Crystal  Space group  Case  Method  Remark  Result  experiment
niobium monoxide  Pm-3m, cubic  at 2.5 GPa  PET-OMAD-S (machine-learned potential)  -  volume 12 Å³ per atom  NbO (Pm-3m) at ambient pressure: volume = 12.44 Å³/atom (diffraction)
ordered ZnSe₀.₅S₀.₅  P-4m2, tetragonal  3 + 3 superlattice  DFT (PBEsol)  doubtful  mean lattice thermal conductivity at 300 K 14.28 W/(m K)  -
BaAuGe  P6₃/mmc, hexagonal  -  r2SCAN meta-GGA  -  formation energy -0.7 eV per atom  -
lanthanum indate  P6₃/mmc, hexagonal  -2% uniaxial strain along [11-20]  DFT (PBEsol)  -  volume 15 Å³ per atom  unstrained LaInO3 (Pnma): volume = 13.97 Å³/atom (295 K, diffraction)
Cs2TeI4Cl2  I4/mmm  -  HSE06@PBE  -  computed band gap 2.1 eV  -
SnPbSi  P3m1, trigonal  -  HSE06 hybrid DFT  -  computed band gap 0.0 eV  -
CsRbK4Te2H2  I4/mmm  -  DFT (PBEsol)  doubtful: the cell and its end members may not have kept one structure  energy of mixing from RbK2TeH and CsK2TeH in the P4/mmm structure -0.103 meV/atom  -
Ti₃S₄Te₂  P-3m1, trigonal  -  rVV10  without LO-TO splitting  highest zone-center phonon frequency 353 cm⁻¹  -
LuGaSe₂  R-3m, rhombohedral  -  SCAN  doubtful: it includes the strain energy of another functional's geometry  formation energy -1.3 eV per atom  -
ZrNi₂Si₂  I4/mmm, tetragonal  -1.2% biaxial strain in the (001) plane  SevenNet-l3i5 (machine-learned potential)  without LO-TO splitting  highest zone-center phonon frequency 488 cm⁻¹  -
Mo3N2  R-3c  -  WC  -  density of states within about 0.2 eV of the Fermi level 0.580 states/eV per atom  -
hexagonal close-packed aluminum  -  +0.8% uniaxial strain along [0001]  GW (G0W0 from PBEsol)  -  mean Fermi velocity 14.73 10⁵ m/s  -
MgTl₂SiTe₄  I-42m, tetragonal  -  GLLB-SC  -  hole mass (harmonic mean over directions) 0.579 m_e  -
Pb₂ZnO₂I₂  C2/m, monoclinic  -  B3LYP  -  computed band gap 3.6 eV  -
KBaSeI  P4/mmm, tetragonal  -  DFT (PBEsol)  -  shear modulus (Hill average) 13.74 GPa; Young's modulus (Hill average) 34.98 GPa; elastic constant C11 50.22 GPa; elastic constant C12 28.26 GPa; elastic constant C13 6.25 GPa  -
Ta₃Mo  P2/m, monoclinic  -  r2SCAN meta-GGA  -  electron-phonon coupling constant λ 0.770; electrons' mean free path at 300 K 4.494 nm  -